Computed values

InS (space group R3m), sheet, 1 layer | PBE+D3(BJ) (remark: doubtful: differences from other cells or methods may come from unequal k-meshes, smearings or other settings) | cleavage energy: 0.3 J/m2
ordered Ga₀.₂Al₀.₈, (001) slab, about 12 Å thick ({311} on the underlying cubic axes) | LDA (remark: doubtful) | average DOS within approximately ±0.2 eV of the Fermi level: 0.336 states/eV per atom
MnCoNi₂ (space group #216) | MACE-MPA-0 (machine-learned potential) | atomic volume: 11 Å3/atom
Zr₄CN₃ (space group #221) | PBE | atomic volume: 12 Å3/atom
Sc₂InN₃ (space group #164), (101̄0) surface plane, 11.1 Å film | r²SCAN | surface energy γ: 3.1 J/m2
alpha-germanium monosulfide | LDA | atomic volume: 19 Å3/atom; vs measured: volume 20.48 Å³/atom (diffraction)
ordered Al₀.₆₂₅In₀.₁₂₅Ga₀.₂₅P₀.₂₅As₀.₇₅ (space group #6) | r²SCAN (remark: doubtful: it includes the strain energy of another functional's geometry) | ΔEf: -0.6 eV atom⁻¹
ordered K₀.₄Na₀.₆Cl (space group #139), (100) surface plane, 8.4 Å film | PBEsol | surface energy γ: 0.2 J/m2
tantalum diarsenide (TaAs₂) (space group #12) | r²SCAN | calculated ε(lowest unoccupied) − ε(highest occupied): 0.000 eV
Tc₃Ni (space group #221) | PBEsol | average DOS within approximately ±0.4 eV of the Fermi level: 0.873 states/eV per atom | G_VRH: 146.0 GPa | Hill-averaged Young's modulus: 378.9 GPa | frequency of the highest optical mode at Γ in the computed cell: 212.8 cm-1 | ħω_p (directional average): 7.652 eV | ρ0λ averaged over transport directions: 5.259 10⁻¹⁶ Ω m²
Sr₂LaRuO₆ (space group #148), neutral La antisite on the Sr site (La_Sr), 30-atom cell | PBEsol (remark: not the ground state) | total spin magnetic moment of the cell: 8 μB | maximum spin magnetic moment on a single atom: 1.399 μB
ordered PbMo₀.₅W₀.₅O₄ (space group #82) | PBEsol | polycrystalline longitudinal sound velocity: 3.765 km/s | shear sound speed (polycrystalline): 1.837 km/s | ΘD (elastic): 250.5 K
PtAgCu₂ (space group #25), (110) surface plane, 6.6 Å film | PBEsol | surface energy γ: 1.4 J/m2
ordered Zr₀.₅Ti₀.₅PCl, nanosheet | HSEsol (remark: doubtful) | ionization potential: 7.0 eV
Mg6SiSn2 (space group Immm) | PBE | D_calc: 3.084 g/cm^3 | mean nearest-neighbour distance: 2.814 angstrom | lattice parameter along the a axis: 4.724 angstrom | b: 6.654 angstrom | c: 14.09 angstrom | avg. distance from Sn to its 8 NNs: 2.928 angstrom
MoSSe, Bi replacing Mo (Bi_Mo) (next to 4 S and 2 Se) in a sheet, 12.5% Bi | r²SCAN | E_vac − EF: 5.5 eV
orthorhombic nickel germanide (space group #62), (001) surface plane, 5.8 Å film | PBE | E_vac − EF: 4.4 eV
Ba2LaNbO6 (space group C2/m), (010) surface, 9.2 Å film | PW91 (remark: doubtful: it includes the strain energy of another functional's geometry) | surface energy γ: 1.0 J/m2
B₂PSb (space group #156), (112̄0) surface plane, 6.9 Å film | PBEsol | ionization potential: 4.9 eV
δ-tungsten mononitride (space group #187), (112̄0) surface plane, 11.5 Å film | PBE | surface energy γ: 1.7 J/m2
VCrO₂Br₂, nanosheet | PBE (remark: doubtful) | magnetic moment: 0.8 μB per atom
Pt₃Hg (space group #221), (111) surface plane, 11.5 Å film | PBEsol | E_vac − EF: 5.3 eV
clinoenstatite-type magnesium metagermanate, (001) surface plane, 7.7 Å film | PBE+D3(BJ) | ionization potential: 6.5 eV
Al, (0001) film, about 12 Å thick, with Ge for the outermost Al | r²SCAN | E_vac − EF: 4.3 eV